Calculated properties

## LaGeI (space group P-3m1), sheet, 1 layer
SCAN+rVV10 results
calculated VBM–CBM gap: 0.0 eV

## rock-salt lutetium monosulfide (space group Fm-3m)
GGA-PBEsol results
unit-cell parameter a: 5.306 Å
experiment: a = 5.32 Å (diffraction)

## HfPdSi (space group P-62m), (10-10) face, thickness t = 18.9 Å
GGA-PBEsol results
work function Φ: 4.3 eV

## Mg5ZnGa6 (space group Immm), (0 0 1) face, thickness t = 19.0 Å
GGA-PBEsol results
DOS within ~0.2 eV of EF: 0.389 states/eV per atom

## Cr4InAlC2 (space group P-6m2), (11-20) face, thickness t = 5.7 Å
HSE06 results
remark: doubtful: it includes the strain energy of another functional's geometry
surface formation energy: 0.8 J/m^2

## Ta2WMoN4 (space group P2/m), neutral Mo vacancy, 32-atom cell, from the pure elements
PET-OMat-S (machine-learned potential) results
E_f: 0.7 eV

## KRb2Tl3I6 (space group C2/m)
r²SCAN results
volume per atom: 46 Å3/atom

## MgRuO4, (001)-oriented slab, ~8 Å slab cut parallel to {101} of the tetragonal parent structure, with S occupying the outermost O sites
HSE03 results
largest on-site spin moment: 1.276 μ_B

## Ta13Cr3 (space group Amm2), V_Cr× (14-fold site), 32-atom supercell, Ta-rich conditions
r2SCAN+SOC results
remark: doubtful: it includes the strain energy of another functional's geometry
E_f: 3.1 eV

## Fe3Pt2Ni7 (space group P-4m2)
MACE-MPA-0 (machine-learned potential) results
single-crystal elastic constant C44: 127.2 GPa
Poisson's ratio νH in the Hill approximation: 0.298

## CeOsSi3 (space group I4mm), (1 0 0) face, thickness t = 6.2 Å
HSE06 results
work function Φ: 4.3 eV

## CoNi7 (space group P-6m2), neutral B interstitial, 24-atom cell, Ni-rich
r²SCAN results
E_f: 0.6 eV